Calculations on half-Heusler TiPtGe (F-43m) (+2.4% uniaxial strain along [001]) with LAK yield an E_strained − E_unstrained of 4.411 meV per atom and a uniaxial stress (tension positive) of 3.183 GPa.
Calculations on CdMgTe2 (P3m1) with PBEsol yield an average electron effective mass of 0.11 mₑ.
With LDA, we obtain for HfMoC₂ (P4/mmm, tetragonal) (remark: doubtful: it includes the strain energy of another functional's geometry) a formation energy of -0.5 eV/atom.
Calculations on ordered GaP₀.₂₅As₀.₅Sb₀.₂₅ (I-42m, tetragonal) with PBEsol yield a formation energy of -0.3 eV/atom.
With PBEsol, we obtain for Al2PAs (R3m) (+1.2% shear strain between [0001] and [1-100]) an average nearest-neighbor distance of 2.392 Å, a shortest P–neighbor distance in the first coordination shell of 2.371 Å and a longest center-to-vertex distance in the P coordination polyhedron of 2.400 Å.
With LDA, we obtain for ReC₂ (P6₃/mmc, hexagonal) a DOS near E_F (about ±0.2 eV) of 0.392 states/eV per atom.
With LAK, we obtain for NiAg3 (P4/mmm) (-1.5% uniaxial strain along [110]) a computed band-gap energy of 0.0 eV.
Calculations on strontium zirconate (Cmcm, orthorhombic) with HSE06 yield a computed band-gap energy of 5.1 eV.
Calculations on beta′-AgZn (-0.75% biaxial strain in the (001) plane) with PET-OMat-S (machine-learned potential) yield an E_strained − E_unstrained of 0.084 meV per atom and an average in-plane stress (σ_xx + σ_yy)/2 (tensile > 0) of -0.090 GPa.
Measurements on Bi3SbO7 (P-1) find a band gap of 2.71 eV (powder, UV-vis diffuse reflectance). With PBE, we obtain for Bi3SbO7 (P-1) a computed lowest direct bandgap of 2.298 eV.
With r2SCAN+D3(BJ), we obtain for ordered AuTe₀.₁₂₅S₀.₃₇₅Se₀.₅ (P3m1, trigonal) a formation energy of 0.1 eV/atom.
Calculations on Ge2Bi2Te5 (Cm) (-1% biaxial strain in the (100) plane) with PBE yield a volume of 33 Å³ per atom.